With r2SCAN+rVV10, we obtain for LuNbN₂ in P6₃/mmc an atomic volume of 12 Å³ per atom.

Calculations on Mg3(BO3)2 in Pnnm with r2SCAN meta-GGA yield a static ε_r of 7. In experiments on it, the static permittivity is 7.2 (powder, microwave dielectric measurement).

Calculations on ThAg₂As₂ in P3̄m1 with r2SCAN meta-GGA yield an E_form of -0.7 eV atom⁻¹.

With r2SCAN with the coupling to phonons, we obtain for MoZnAl2 in I4/mmm an electronic heat capacity coefficient γ_el (r2SCAN functional) of 4.12 mJ/(mol K²).

With r2SCAN meta-GGA, we obtain for HfTa₁₅O₃₅ in Pm a width of the hyperbolic energy window of 0.27 eV, a CIE 1976 a,b chroma of 2, a CIELAB lightness of 47, a CIE a* of -1, a yellowness (b*) of 0.00 and a lowest plasma energy ħω_p over all polarisations of 0.00 eV.

With r2SCAN meta-GGA, we obtain for Sr2PdC3 in P2/m a mass per unit volume of 5.20 g cm⁻³, an E_coh per atom of 5.28 eV atom⁻¹ and a density of states at the Fermi energy of 0.157 per eV per atom.

With r2SCAN+rVV10, we obtain for KTaN₂ in R3̄m an E_form of -1.1 eV atom⁻¹.

With r2SCAN+rVV10, we obtain for sinoite (Si₂ON₂) an atomic volume of 12 Å³ per atom. In experiments on it, the volume is 11.81 Å³/atom (diffraction).

Calculations on Fe₂N in P6₃/mmc with r2SCAN meta-GGA yield a mass per unit volume of 7.03 g cm⁻³, an E_hull (compound itself excluded from the hull) of 121 meV atom⁻¹, an E_coh per atom of 4.69 eV atom⁻¹ and a density of states at the Fermi energy of 0.20 per eV per atom. In the lab, Fe2N (phase not stated) shows a density of 7.08 g/cm³ (X-ray density).

Calculations on BiCdAsBr₂ in P3m1 with HSE06 hybrid DFT yield a calculated minimum direct energy gap of 1.19 eV.

With r2SCAN meta-GGA, we obtain for IrO₂ in P4₂/mnm (substrate: TiO2(001)) a strain at the best simple match to rutile TiO2(001) of 2.4 %, a strain at the best match to rutile TiO2(001) that keeps its symmetry of 2.4 % and a strain at the best simple match to rutile TiO2(001) that keeps its symmetry of 2.4 %.

With r2SCAN+rVV10, we obtain for TlPt₂S₃ in P6₃mc a mass per unit volume of 8.86 g cm⁻³, an E_hull (compound itself excluded from the hull) of -32 meV atom⁻¹ and an E_coh per atom of 4.49 eV atom⁻¹.

With DFT (PBEsol), we obtain for TiCoAl₅ in P4/mmm a resistivity of a square wire of width 8 nm at 300 K of 23.2 micro-ohm cm.

Calculations on InCrO3 in Pnma with r2SCAN+U yield a minimum energy spacing between the highest and second-highest valence bands near the band edge of 0.04 eV, a smallest principal effective mass of holes of 2.70 m_e, a highest hole effective mass in any crystal direction of 5.19 m_e, a vertical energy spacing from the valence band edge to the next band below of 0.14 eV, an energy separation between the CBM and the opposite-spin conduction band edge of 0.00 eV and an energy separation between the VBM and the opposite-spin valence band edge of 0.00 eV.

With r2SCAN, for the best-conducting or the mean polarisation, we obtain for NiGa in P6/mmm (remark: above a zero of ε1 at 3.77 eV that is too damped to count) a lowest plasmon energy ħω_p (highest-conductivity or averaged polarization) of 14.85 eV.

With r2SCAN+rVV10, we obtain for KH in Fm-3m a net magnetization of 0.0 μB/atom.

With PBEsol, at 300 K with vibrations, we obtain for NaCl-type LaS a PBEsol volume at 300 K including vibrational effects of 24.69 Å³ per atom. Experiment gives it a volume of 24.24 Å³/atom (diffraction).

With r2SCAN meta-GGA, we obtain for LaCd₂Si₂ in I4/mmm a highest Γ-point phonon frequency without LO–TO splitting of 371 cm-1, a frequency of the lowest-lying optical mode of 80 cm-1 and a frequency of La vibrating in phase with its periodic images of 91 cm-1.

Calculations on Tl4Sn3Se5 in P1 with r2SCAN, on the structure from r2SCAN+rVV10, of the electrons alone, at long wavelengths yield an index of refraction computed with r²SCAN of 3.457 and a r2SCAN birefringence of 0.210.

With r2SCAN meta-GGA, we obtain for K₂Na(SCN)₃ in R3 (remark: without LO-TO splitting) a maximum zone-center phonon frequency (no LO-TO splitting) of 2126 cm-1.

With DFT (PBEsol), we obtain for B2 CoBe a net magnetization of 0.2 μB/atom.

With r2SCAN meta-GGA, we obtain for Pd₈Pt₁₁Zn₅ in P4/mmm a solar-weighted absorptance of a planar surface of 29 %, a −ε_1/ε_2 at 633 nm of 0.67, a R at 633 nm of 69 %, a T_vis (daylight, 10 nm thick film) of 22 %, a reflectance contrast between polarisations at 633 nm of 6 points and a ratio of the second-largest to the largest principal plasma energy of 1.

Calculations on SrHgTi₂O₆ in Pmc2₁ with r2SCAN, of the electrons alone, at long wavelengths yield an optical index n of 2.439 and a linear birefringence of 0.184.

Calculations on K2ZnSiO4 in I-4 with DFT-LDA yield a calculated band-gap energy of 3.8 eV.

With r2SCAN meta-GGA, we obtain for BaHg₃ in P6₃/mmc a calculated band-gap energy of 0.0 eV.

Calculations on AcOsN₃ in Pm3̄m with r2SCAN+rVV10 yield an atomic volume of 12 Å³ per atom.

With r2SCAN meta-GGA, we obtain for CsLuO₂ in P6₃/mmc an E_form of -2.9 eV atom⁻¹.

With HISS, we obtain for Na₃Sn₂Cl₇ in P1 a calculated HISS band gap of 4.29 eV and a calculated excess of the smallest direct bandgap over the fundamental bandgap at the HISS level of 0.11 eV.

Calculations on PtHgCd in Pmmm with r2SCAN meta-GGA yield an Allen-Dynes logarithmic average frequency ω_ln calculated with the r2SCAN functional of 6.8 meV and a twice the first moment of the Eliashberg function α²F(ω) of 26 meV².

With HSE06 hybrid DFT, we obtain for chalcopyrite AgAlSe2 in I-42d an atomic volume of 25 Å³ per atom. Measurements on it find a volume of 23.83 Å³/atom (diffraction).

With DFT (PBE), we obtain for Mg2Zr2Se3S2 in P-3m1 a net magnetization of 0.0 μB/atom.

Calculations on α-ZrNCl with r2SCAN+rVV10 yield an atomic volume of 20 Å³ per atom. Experiment gives ZrNCl (R-3m) a volume of 17.29 Å³/atom (diffraction).